{"formula": "trigonal Hg3Be5S5Se3", "sg": "P3m1", "xc": "PET-MAD-S 1.6 (machine-learned potential)", "ΔHf [eV per atom]": -0.65}
{"formula": "PdF2-type MgF2", "case": "pressure: 4 GPa", "xc": "PBEsol", "mean atomic volume [A^3/atom]": 9.7, "experimental value": "MgF2 (P42/mnm) at ambient pressure: volume = 10.73 Å³/atom (diffraction)"}
{"formula": "tetragonal K2TeI4", "sg": "I4/mmm", "xc": "PBEsol", "orientationally averaged effective hole mass (harmonic average) [m0]": 2.380, "shear modulus (VRH average) [GPa]": 4.88, "E_VRH [GPa]": 12.52, "elastic stiffness constant C11 [GPa]": 26.27, "elastic stiffness constant C12 [GPa]": 5.85}
{"formula": "Sr4ZnO5", "sg": "I4/mmm", "xc": "PBEsol", "electron effective mass m* [m0]": 0.41}